Simulation summary

When monoclinic LiNCO (space group Cm) is calculated with GGA-PBE, the volume is 11.3 Å³/atom.

We ran LDA on a neutral Ti-on-Br antisite in TiBrCl (space group P4/nmm) (24-atom cell) (remark: doubtful) and found that its net spin moment of the cell is 15 μB and its largest spin moment on one atom is 1.546 μB.

When Te substituting for Sb in GaSb (space group I-4m2) (under +3% of biaxial strain in the (001) plane, 1 in 16) is calculated with PET-OMat-S (machine-learned potential), the substitution energy is -0.14 eV.

When a neutral C-on-Si antisite (C_Si) in rhombohedral TaSiC2 (space group R3m) (28-atom supercell, elemental reference states) is calculated with PET-MAD-S 1.6 (machine-learned potential), the formation energy is 4.77 eV.

We ran GGA-PBEsol on a (100) slab of tetragonal NbTaMgO6 (space group P-421m) (d_slab = 4.7 Å) and found that its mean distance to the nearest neighbour is 1.873 Å, its distance between the film's outermost nuclei is 4.421 Å and its shortest distance between two atoms is 1.791 Å.

We ran GGA-PBEsol on orthorhombic Ni3Fe6Ru2Ir (space group Cmmm) (remark: doubtful: the average over energy may be far from the value at the Fermi level itself, and can even change the other way) and found that its density of states within about 0.4 eV of the Fermi level is 1.313 states/eV per atom and its spin polarisation near the Fermi level is -6.52 %.

We ran GGA-PBE on an O substitutional on N (O_N) (next to 3 Al and 3 Sc) in trigonal AlScYN3 (space group P3m1) (substitution level 1/12) and found that its substitution energy is -2.78 eV.

In the lab, In0.5Ga1.5O3 (alloy, monoclinic beta-Ga2O3 type (dominant), C2/m) shows a band gap of 4.55 eV (film). When N substituting for O (site 1 of 6) in InGa3O6 (space group Cm) (16.7% N) is calculated with GGA-PBEsol, the calculated widest gap near the Fermi level is 0.679 eV and the calculated gap between filled and empty levels is 0.679 eV.

We ran optB88-vdW on a 2D form of GaTe and found that its ionization potential is 5.31 eV.

We ran PET-OMAD-S (machine-learned potential) on a (11-20) slab of trigonal SnSi5 (space group P3m1) (H-terminated 4.0 Å slab) and found that its surface energy relative to the bulk and H2 molecules is 0.129 J/m².

We ran r²SCAN on skutterudite CoAs3 (space group Im-3) and found that its calculated gap between filled and empty levels is 0.079 eV.

When a (11-20) slab of rhombohedral AlGaSb2 (space group R3m) (d_slab = 8.7 Å) is calculated with SCAN, the electron affinity is 4.11 eV.